Simulation summary

Al2ScLaO6 in P-3m1 / DFT-r2SCAN / lattice parameter along the a axis: 3.449 Å / c-axis length: 11.50 Å / crystallographic density Dx: 4.680 g/cm³ / nearest-neighbor distance averaged over all atoms: 1.931 Å / shortest Sc–neighbor distance in the first coordination shell: 2.184 Å / distance from Sc to its farthest first-shell neighbor: 2.184 Å
SrCuO2 in Cmcm, -2% uniaxial strain along [010] / DFT-r2SCAN / lattice parameter along the a axis: 3.423 Å / cell parameter along the b axis: 11.07 Å / c-axis length: 5.666 Å / crystallographic density Dx: 5.665 g/cm³ / nearest-neighbor distance averaged over all atoms: 2.096 Å / shortest O–neighbor distance in the first coordination shell: 1.927 Å [expt.: SrCuO2 (Cmcm): a = 3.58, b = 16.33, c = 3.92 Å (on the paper's own axes); unstrained SrCuO2 (Cmcm): density 5.32 g/cm³ (single crystal, X-ray density)]
C2H6Cl5SeTa in Cmc21 / HSE06+D3 / lattice parameter along the a axis: 8.177 Å / cell parameter along the b axis: 12.12 Å / c-axis length: 10.94 Å / crystallographic density Dx: 2.864 g/cm³ / nearest-neighbor distance averaged over all atoms: 1.633 Å / shortest Cl–neighbor distance in the first coordination shell: 2.288 Å
Au6TiY in P1 / DFT-r2SCAN / lattice parameter along the a axis: 4.818 Å / cell parameter along the b axis: 4.954 Å / c-axis length: 6.147 Å / crystallographic density Dx: 14.92 g/cm³ / nearest-neighbor distance averaged over all atoms: 2.836 Å
Zn3HgSTe3 in R3m, +1.5% (0001) biaxial strain / DFT-r2SCAN / lattice parameter along the a axis: 4.341 Å / c-axis length: 41.78 Å / crystallographic density Dx: 5.929 g/cm³ / nearest-neighbor distance averaged over all atoms: 2.569 Å / shortest Zn–neighbor distance in the first coordination shell: 2.325 Å / distance from Zn to its farthest first-shell neighbor: 2.654 Å
TaWCo6 in Pmm2, +1% biaxial strain in the (001) plane / DFT-PBEsol / lattice parameter along the a axis: 4.096 Å / cell parameter along the b axis: 5.132 Å / c-axis length: 4.402 Å / crystallographic density Dx: 12.89 g/cm³ / nearest-neighbor distance averaged over all atoms: 2.478 Å / shortest W–neighbor distance in the first coordination shell: 2.521 Å
InNaAs in C2/m, +0.5% (001) biaxial strain / DFT-PBEsol / lattice parameter along the a axis: 10.93 Å / cell parameter along the b axis: 4.133 Å / c-axis length: 7.588 Å / crystallographic density Dx: 4.778 g/cm³ / nearest-neighbor distance averaged over all atoms: 2.809 Å / shortest In–neighbor distance in the first coordination shell: 2.708 Å
InPdF6 in P-1, uniaxial strain ε = -1.2% along [100] / DFT-r2SCAN / lattice parameter along the a axis: 4.972 Å / cell parameter along the b axis: 5.085 Å / c-axis length: 5.568 Å / crystallographic density Dx: 5.156 g/cm³ / nearest-neighbor distance averaged over all atoms: 1.995 Å / shortest Pd–neighbor distance in the first coordination shell: 1.965 Å
RhLi2Cs2O4 in Immm / DFT-r2SCAN / lattice parameter along the a axis: 3.515 Å / cell parameter along the b axis: 6.241 Å / c-axis length: 13.30 Å / crystallographic density Dx: 5.084 g/cm³ / nearest-neighbor distance averaged over all atoms: 2.165 Å / shortest Cs–neighbor distance in the first coordination shell: 3.123 Å
Ir3Se2Te4 in C2/m, uniaxial strain ε = +1.5% along [100] / DFT-r2SCAN / lattice parameter along the a axis: 19.87 Å / cell parameter along the b axis: 3.929 Å / c-axis length: 5.247 Å / crystallographic density Dx: 10.10 g/cm³ / nearest-neighbor distance averaged over all atoms: 2.584 Å / shortest Te–neighbor distance in the first coordination shell: 2.611 Å
Cs2PbF2Cl4 in I4/mmm / DFT-HSE06 / lattice parameter along the a axis: 7.267 Å / c-axis length: 10.66 Å / crystallographic density Dx: 3.850 g/cm³ / nearest-neighbor distance averaged over all atoms: 2.630 Å
NiIr2Se4 in C2/m, -2.4% uniaxial strain along [001] / DFT-r2SCAN / lattice parameter along the a axis: 12.44 Å / cell parameter along the b axis: 3.765 Å / c-axis length: 6.286 Å / crystallographic density Dx: 9.917 g/cm³ / nearest-neighbor distance averaged over all atoms: 2.475 Å / shortest Ir–neighbor distance in the first coordination shell: 2.465 Å
Pd4Ni2Co6Fe3 in Cm, Cm ordering, 67% unlike pairs / DFT-PBEsol / lattice parameter along the a axis: 4.449 Å / cell parameter along the b axis: 7.697 Å / c-axis length: 10.53 Å / crystallographic density Dx: 9.915 g/cm³ / nearest-neighbor distance averaged over all atoms: 2.481 Å / lattice parameter β (conventional cell): 98.55 deg
Al2InAs3 in Cmc21 / DFT-HSE06 / lattice parameter along the a axis: 12.31 Å / cell parameter along the b axis: 7.108 Å / c-axis length: 6.741 Å / crystallographic density Dx: 4.433 g/cm³ / nearest-neighbor distance averaged over all atoms: 2.486 Å / shortest In–neighbor distance in the first coordination shell: 2.638 Å
Pd6Mg2B in Fm-3m / DFT-PBEsol / lattice parameter along the a axis: 8.009 Å / crystallographic density Dx: 9.023 g/cm³ / nearest-neighbor distance averaged over all atoms: 2.229 Å
layered perovskite strontium orthotitanate / DFT-PBEsol / lattice parameter along the a axis: 3.876 Å / c-axis length: 12.52 Å / crystallographic density Dx: 5.069 g/cm³ / nearest-neighbor distance averaged over all atoms: 2.100 Å / shortest Ti–neighbor distance in the first coordination shell: 1.938 Å / distance from Ti to its farthest first-shell neighbor: 1.984 Å [expt.: a = 3.88, c = 12.6 Å (K2NiF4 type, X-ray diffraction), density 4.7 g/cm³]